When Ni3CoV4Si4 in Pmm2 (under an applied pressure of 2 GPa) is calculated with SevenNet-0 (machine-learned potential), the V/N is 13.6 A^3/atom.
When Sc5Ag4Li in P4/mmm is calculated with r2SCAN+D3(BJ), the ΔHf is -0.19 eV/atom.
We ran r2SCAN+D3(BJ) on AuCN in P6mm and found that its absorption edge at α = 10 μm⁻¹ is 1.922 eV, its R(589 nm) is 23.47 %, its n(589 nm) is 2.763, its extinction coefficient k at 589 nm is 0.531, its n(193 nm) is 2.172 and its extinction coefficient k at 193 nm is 1.151.
We ran r²SCAN on MnGe4Te5 in I4 (remark: not the ground state) and found that its magnetic moment is 0.50 μB/atom.
We ran GGA-PBEsol on Cu2NbVO6 in R3 (-4.5% uniaxial strain along [0001], other dimensions held) (remark: doubtful) and found that its harmonic mean of the directional hole effective masses is 2.342 m_0.
We ran HSE03+SOC on C8H9BrN2O3 in P-1 (remark: doubtful) and found that its harmonic mean of the directional hole effective masses is 7.594 m_0.
When Sr6AsP2At3 in C2/m is calculated with r²SCAN (remark: doubtful), the me* is 0.45 m_0.
We ran optB88-vdW on CdSr2BaTe4 in P2/m (remark: doubtful: it includes the strain energy of another functional's geometry) and found that its ΔHf is -1.39 eV/atom.
We ran HSE06 on SiO2 in P1 (ε_[100] = +1%, uniaxial) and found that its longest Si bond length in the first coordination shell is 1.635 angstrom and its mean lateral strain ε_lat is -0.206 %.
We ran SevenNet-l3i5 (machine-learned potential) on NiPb3N2O in P4/mmm (remark: doubtful: it relaxed to a cell whose proportions differ from the given one's by over 8%) and found that its V/N is 18.0 A^3/atom.
In the lab, RbLuO2 (R-3m) shows a volume of 15.98 Å³/atom (diffraction). When RbLuO2 in R-3m is calculated with TM, the V/N is 18.7 A^3/atom.
When AlTi4N3 (P63/mmc) is measured, the volume is 11.33 Å³/atom (diffraction). When 413 MAX phase AlTi4N3 is calculated with LDA+U, the V/N is 11.0 A^3/atom.